Computed values

crystal, symmetry, case, functional, theoretical energy gap [eV], expt.
BiInSb2Se6, "R3m, #160", -, HSE06+D3(BJ), 0.67, -
NiRhAl2, "Fm-3m, #225", -, rSCAN, 0.00, -
Tl3Cd2Cl7, I4/mmm, -, HSE06, 3.72, -
K2BeGeTe4, "I-4, #82", under biaxial strain of +2% in the (001) plane, LDA, 0.70, -
Rb2Zn2OSe2, "C2/m, #12", uniaxial [100] strain of -2%, HSE06, 3.12, -
BaAuIn3, I4mm, -, r2SCAN+SOC, 0.00, -
CsPbCO3F, "P-6m2, #187", "+1.5% biaxial strain parallel to (0001), zero out-of-plane strain", HSE06, 4.80, unstrained CsPbCO3F (P-6m2): band gap = 4.15 eV
BNbO4, "I4_1/amd, #141", -, HSE06, 4.27, -
AuAg3, "Fmmm, #69", -, LDA, 0.00, -
MgAu2ZnGa, "P3m1, #156", -, HSE06, 0.00, -
HfAgGa, "P-6m2, #187", -, HSE06, 0.00, -
wurtzite boron phosphide, -, "-3% biaxial strain parallel to (0001), zero out-of-plane strain", M06-HF, 4.96, "unstrained BP (phase not stated): band gap = 2.1 eV (indirect, approximate)"
Ba6NaCd2In3, "Immm, #71", under biaxial strain of +2% in the (010) plane, HSE06, 0.00, -
monoclinic WO3, P21/c, -3% uniaxial strain along [100], HSE06, 3.11, WO3 (P21/c): band gap = 2.6 eV (n-type)
InGaO3, Cmc21, -0.75% uniaxial strain along [100], RS-DDH, 4.12, "unstrained InGaO3 (β-Ga2O3 type, C2/m): band gap = 3.3 eV (approximate)"
Ru2PtNi, "Pmm2, #25", -, HSE12s+SOC, 0.00, -